First-principles data

Formula  Symmetry  Method  Remark  Result  experiment
cubic Laves phase Al2Ca  -  r2SCAN  -  calculated band gap 0.0 eV  -
CCd2Th3  No. 213  PBEsol  -  spin polarisation of the current, negative for the minority spin 0.0 %  -
Li4P2S6 (lithium hexathiohypodiphosphate)  No. 162  time-dependent LDA  -  main peak of electron energy loss by TDDFT 19.0 eV  -
ClNbO4  No. 4  HSE06  -  calculated least direct gap 3.73 eV  -
OsSbTe  P21/c  r2SCAN+rVV10  without LO-TO splitting  top optical phonon 239 cm-1  -
Ca6GeO18Ti5  No. 14  r2SCAN  -  electronic permittivity 5.33; lowest optical vibration at Γ 100 cm⁻¹; highest vibration at Γ, with the longitudinal shift 820 cm⁻¹; mean frequency of the polar vibrations 124 cm⁻¹  -
PdBi2  I4/mcm  r2SCAN  -  net moment 0.0 μB/atom  -
Cs2AgBiCl6 double perovskite  Fm-3m  DD-r2SCANH with spin-orbit coupling  -  calculated band gap 3.3 eV  band gap = 2.77 eV (cubic double perovskite, powder, optical absorption)